Calculated properties

| crystal | symmetry | system | functional | result | experiment |
|---|---|---|---|---|---|
| tetragonal LaPS4 | I-4 | - | DFT (PBEsol) | harmonic mean of the directional hole effective masses 0.836 m0 | - |
| zinc-blende HgTe | - | using the CdTe cell parameters | DFT (PBE) | theoretical E_g 0.00 eV | unstrained HgTe (F-43m): band gap = 0 eV (a semimetal, at an unstated temperature) |
| GaAlAs2 | R-3m | - | GFN1-xTB (tight binding) | mean atomic volume 18.1 Å3/atom | - |
| zinc-blende CdTe | F-43m | +3.6% biaxial strain in the (001) plane, other dimensions held | GW (G₀W₀@PBE) | theoretical E_g 1.06 eV | unstrained CdTe (zincblende, F-43m): band gap = 1.56 eV (300 K) |